DFT results

Calculations on Be2Li3O2F3 (P-3m1) with HSE06 yield a calculated smallest direct band-gap energy Eg,dir of 9.47 eV.

Calculations on Na8Se3S (I4/mmm) with HSE06 yield a calculated smallest direct band-gap energy Eg,dir of 3.11 eV.

Calculations on Ge2Te3 (F222) with HSE06 yield a calculated smallest direct band-gap energy Eg,dir of 1.55 eV.

Calculations on lanthanum hydroxide oxide (P21/m) with HSE06 yield a calculated smallest direct band-gap energy Eg,dir of 5.63 eV.

Calculations on WTaNaS4 (P2/m) (non-spin-polarized) with r²SCAN yield a calculated smallest direct band-gap energy Eg,dir of 1.39 eV.

Calculations on cobalt hydroxybromide (R-3m) with PBE yield a calculated smallest direct band-gap energy Eg,dir of 0.51 eV.

Calculations on Ca2NiWO6 (P21/c) with r²SCAN+U yield a calculated smallest direct band-gap energy Eg,dir of 3.44 eV.

Calculations on NiBO3 (R-3) with HSE06 yield a calculated smallest direct band-gap energy Eg,dir of 1.66 eV.

With HSE06, we obtain for CuF2 (Pbca) a calculated smallest direct band-gap energy Eg,dir of 5.02 eV.

With HSE06, we obtain for orthorhombic sodium metatantalate (Pnma) a calculated smallest direct band-gap energy Eg,dir of 4.17 eV, a density ρ of 7.12 g/cm³ and an energy above the convex hull of competing phases of -51 meV/atom. Experimentally, it has a band gap of 4.0 eV (perovskite, approximate) and a density of 7.119 g/cm³ (perovskite type, X-ray cell volume).

With HSE06, we obtain for BeBaO2 (I4/mcm) a calculated smallest direct band-gap energy Eg,dir of 4.85 eV.

With HSE06, we obtain for rubidium cadmium tribromide (Pnma) a calculated smallest direct band-gap energy Eg,dir of 4.21 eV.

With HSE06, we obtain for GaScZnO4 (R3m) a calculated smallest direct band-gap energy Eg,dir of 4.25 eV.

With HSE06, we obtain for SnGe8Si (Cm) a calculated smallest direct band-gap energy Eg,dir of 0.67 eV.

Calculations on Cd2RaAs2 (I4/mmm) with HSE06 yield a calculated smallest direct band-gap energy Eg,dir of 0.60 eV.

With HSE06, we obtain for lutetium hydride oxide (P4/nmm) a calculated smallest direct band-gap energy Eg,dir of 4.29 eV.

Calculations on lithium tetrabromopalladate (I4/m) with HSE06 yield a calculated smallest direct band-gap energy Eg,dir of 2.99 eV.

With r²SCAN, we obtain for PaBO4 (I41/amd) a calculated smallest direct band-gap energy Eg,dir of 3.06 eV.

Calculations on K7As3 (R3m) with HSE06 yield a calculated smallest direct band-gap energy Eg,dir of 0.36 eV, a density ρ of 2.38 g/cm³ and an energy above the convex hull of competing phases of 36 meV/atom.

With r²SCAN, we obtain for NiK3SiO5 (C2/m) a calculated smallest direct band-gap energy Eg,dir of 0.74 eV.

Calculations on Mg8O9H2 (P-1) with r²SCAN+rVV10 yield a calculated smallest direct band-gap energy Eg,dir of 5.08 eV.

Calculations on Tl3RbS4 (P4/mcc) with r²SCAN+rVV10 yield a calculated smallest direct band-gap energy Eg,dir of 1.77 eV.

With HSE06, we obtain for Be2LiKAs2 (P63/mmc) a calculated smallest direct band-gap energy Eg,dir of 2.22 eV.

Calculations on TlCs2SbF6 (Fm-3m) with HSE06 yield a calculated smallest direct band-gap energy Eg,dir of 3.22 eV.

With HSE06, we obtain for silver monoiodide (P63/mmc) a calculated smallest direct band-gap energy Eg,dir of 2.11 eV. Experiment gives AgI (P63mc) a band gap of 2.8 eV.

Calculations on Sr2InTaO6 (P21/c) with HSE06 yield a calculated smallest direct band-gap energy Eg,dir of 6.01 eV. In the lab, it shows a band gap of 3.84 eV (powder, diffuse reflectance).

Calculations on Ruddlesden–Popper TiLaLiO4 with HSE06 yield a calculated smallest direct band-gap energy Eg,dir of 4.14 eV.

With HSE06, we obtain for zinc antimonate (P-31m) a calculated smallest direct band-gap energy Eg,dir of 3.62 eV. As measured, ZnSb2O6 (P42/mnm) has a band gap of 3.31 eV (single crystal, 295 K, UV-vis absorption edge).

Calculations on LaAsTe (Pnma) with HSE06 yield a calculated smallest direct band-gap energy Eg,dir of 0.46 eV.

Calculations on Cs2TlInTe4 (I-42m) with HSE06 yield a calculated smallest direct band-gap energy Eg,dir of 1.84 eV.

Calculations on manganous fluoride (Fm-3m) with HSE06+D3 yield a calculated smallest direct band-gap energy Eg,dir of 5.31 eV and a density ρ of 4.53 g/cm³. Experiment gives MnF2 (rutile, P42/mnm) a band gap of 9.0 eV. Experiment gives MnF2 (tetragonal, P42/mnm) a density of 3980 kg/m³, or 3.98 g/cm³ (298 K).

With HSE06, we obtain for Be4Si2O7Cl2 (Cmc21) a calculated smallest direct band-gap energy Eg,dir of 7.06 eV, a density ρ of 2.64 g/cm³ and an energy above the convex hull of competing phases of 10 meV/atom.